In6ZrBa (space group P4/mmm), +2% uniaxial deformation along [001]; PET-MAD-S 1.6 (machine-learned potential); cell volume per atom 26.3 Å³ per atom
tin carbide (space group P63mc); DFT-PBEsol; cell volume per atom 15.9 Å³ per atom
MgZn2O3 (space group Imm2); DFT-r2SCAN; cell volume per atom 11.8 Å³ per atom
ordered ZnS0.5Se0.5 (space group P-4m2); Stillinger-Weber (force field); cell volume per atom 21.5 Å³ per atom
GeC5Si2 (space group Cm), -2% uniaxial deformation along [100]; DFT-r2SCAN; cell volume per atom 9.3 Å³ per atom
ordered ZnS0.5Te0.5 (space group P3m1); DFT-PBEsol; cell volume per atom 23.5 Å³ per atom
lead sulfate (space group Pmn21); SevenNet-l3i5 (machine-learned potential); cell volume per atom 15.8 Å³ per atom
ordered Sr0.5Ca0.5ZrO3 (space group Imm2); DFT-PBE; cell volume per atom 13.9 Å³ per atom
FePd (space group R-3m); DFT-PBEsol; cell volume per atom 13.2 Å³ per atom
HfVSi (space group F-43m); DFT-PBE; cell volume per atom 19.5 Å³ per atom
AlGa2Sb3 (space group P63mc); DFT-PBE; cell volume per atom 30.1 Å³ per atom
Co4WNb (space group F-43m); PET-OMat-S (machine-learned potential); cell volume per atom 12.3 Å³ per atom
GdNi3Al9 (space group R32); PBE+U; cell volume per atom 16.3 Å³ per atom; vs experiment: volume = 16.26 Å³/atom (diffraction)
RhRu (space group R-3m); DFT-PBEsol; cell volume per atom 13.4 Å³ per atom
ordered W0.75Mo0.25S2 (space group P-6m2); PBE+D3(BJ); cell volume per atom 17.4 Å³ per atom
V2NdBaO5 (space group P4/mmm); DFT-PBEsol; cell volume per atom 12.2 Å³ per atom
VTaN2 (space group P-6m2); vdW-DF-cx; cell volume per atom 9.7 Å³ per atom
Lu2CdSe4 (space group Fd-3m), +1.5% biaxial strain in the (110) plane; DFT-PBE; cell volume per atom 28.9 Å³ per atom
B2 AuMg (space group Pm-3m); DFT-r2SCAN; cell volume per atom 17.6 Å³ per atom; vs experiment: volume = 17.31 Å³/atom (diffraction)
K4CdP2 (space group R-3m), +3% uniaxial strain along [0001]; revPBE+D3(BJ); cell volume per atom 35.5 Å³ per atom
ordered Ga0.5Al0.5N (space group P4/mmm), -1% uniaxial deformation along [001]; DFT-PBE; cell volume per atom 9.1 Å³ per atom
TaInSr2O6 (space group P4/mmm); MACE-MPA-0 (machine-learned potential); cell volume per atom 14.2 Å³ per atom; vs experiment: TaInSr2O6 (C2/m): volume = 13.61 Å³/atom (diffraction)
NbVLi2O6 (space group R-3); PBE+U; cell volume per atom 10.2 Å³ per atom
NiCoMn2 (space group Pmmm), pressurized to 12 GPa; DFT-PBEsol; cell volume per atom 10.1 Å³ per atom
cubic copper chromite, +0.75% isotropic strain within the (111) plane; DFT-PBE; cell volume per atom 10.6 Å³ per atom; vs experiment: unstrained CuCr2O4 (I41/amd): volume = 10.10 Å³/atom (293 K, diffraction)
ordered AlP0.2As0.6Sb0.2 (space group Imm2), +1.2% isotropic strain within the (001) plane; GFN1-xTB (tight binding); cell volume per atom 22.4 Å³ per atom
MnNd2Ge2P (space group Pnnm); DFT-PBE; cell volume per atom 21.2 Å³ per atom
FeB2N3 (space group R32), spins ferromagnetic; DFT-PBEsol; cell volume per atom 8.9 Å³ per atom
molybdenum sesquisulfide (space group P21/m), -2.4% isotropic strain within the (100) plane; DFT-PBE; cell volume per atom 16.2 Å³ per atom; vs experiment: unstrained Mo2S3 (P21/m): volume = 16.48 Å³/atom (diffraction)
ordered Cs0.5Rb0.5Ga3 (space group Cm); SevenNet-l3i5 (machine-learned potential); cell volume per atom 26.5 Å³ per atom
rutile GeO2 (space group P42/mnm), +1% biaxial strain in the (100) plane; rigid-ion Morse (force field); cell volume per atom 9.5 Å³ per atom; vs experiment: unstrained GeO2 (P42/mnm): volume = 9.26 Å³/atom (diffraction)
Sc2CdTe4 (space group I-4), -1.5% uniaxial deformation along [001]; DFT-PBE; cell volume per atom 37.9 Å³ per atom